DFT results

potassium hexafluoroarsenate (KAsF6) in R-3, No. 148 by r²SCAN+rVV10 -> density ρ 3.59 g/cm3, ΔE vs. competing phases -254 meV/atom, cohesive energy 3.85 eV per atom
GaInS3 in R3m, No. 160 by r²SCAN+rVV10 -> E_form -0.66 eV per atom
Ni3RbSe4 in P6/mmm, No. 191 by DFT-r2SCAN -> photon-energy span of the optically clear window above the lowest-lying plasmon mode 0.22 eV, width of the hyperbolic energy window 0.26 eV, chroma C* 10, L* 64, colour coordinate a* 10, b* 2
I6In2LaLi in R3, No. 146 by r²SCAN+rVV10 -> E_form -1.12 eV per atom
Li5O5Sb in C2/m, No. 12 by DFT-r2SCAN -> E_form -2.04 eV per atom
Al4Ni3 in P4/mmm, No. 123 by DFT-r2SCAN -> E_form -0.58 eV per atom
O9Ti3Y2 in Cc, No. 9 by DFT-r2SCAN -> E_form -3.56 eV per atom
CdCl4F2Sr2 in P-4m2, No. 115 by r²SCAN+D3 -> V/N 22.3 Å³/atom
ClRbTl in Cmcm, No. 63 by r²SCAN+rVV10 -> net magnetic moment μ 0.00 Bohr magnetons per atom
mercuric bromide (HgBr2) in R-3m, No. 166 by r²SCAN+D4 -> calculated bandgap 2.48 eV; vs lab value: HgBr2 (Cmc21): band gap 3.3 eV
N2NaNb in Pna2_1, No. 33 by the Bethe-Salpeter equation (on r²SCAN's bands) -> BSE-calculated electron–hole binding energy of the lowest-lying spin-singlet exciton 0.376 eV, first bright exciton energy above S1 0.000 meV, energy of the first non-dark singlet exciton relative to the lowest singlet 0.000 meV, total oscillator strength of the lowest bright exciton 2.70 per nm³, oscillator strength f of the lowest-energy bright exciton, maximized over light polarization 8.1 per nm³, exciton singlet–triplet splitting 80.6 meV
CaHNbO4 in Pc, No. 7 by DFT-r2SCAN (remark: without LO-TO splitting) -> highest phonon wavenumber at q = 0 (without LO–TO splitting) 3386 1/cm
C2Mo3 in Immm, No. 71 by r²SCAN+rVV10 -> E_form -0.06 eV per atom; vs lab value: C2Mo3 (phase not stated): formation enthalpy -0.133 eV/atom
CaCu2Li3 in P6/mmm, No. 191 by DFT-PBEsol -> net magnetic moment μ 0.00 Bohr magnetons per atom
Cu2LiTaTe4 in P-42m, No. 111 by DFT-r2SCAN (remark: without LO-TO splitting) -> highest phonon wavenumber at q = 0 (without LO–TO splitting) 353 1/cm
lithium orthovanadate (Li3VO4) in P6_3mc, No. 186 by DFT-r2SCAN -> density ρ 2.70 g/cm3, ΔE vs. competing phases -149 meV/atom, cohesive energy 5.15 eV per atom